Computed values

Formula	Symmetry	Method	D_calc [g/cm^3]	Nearest-neighbor distance averaged over all atoms [angstrom]	Lattice constant a [angstrom]	Cell parameter along the c axis [angstrom]	Mean bond length between the Cu site and its 4 nearest neighbours [angstrom]	measured
cuprous mercuric iodide	P-42m	PBEsol	6.167	2.615	5.999	6.250	2.581	a = 6.08, c = 6.135 Å (diffraction); Cu2HgI4 (α, F-43m): density 6.116 g/cm³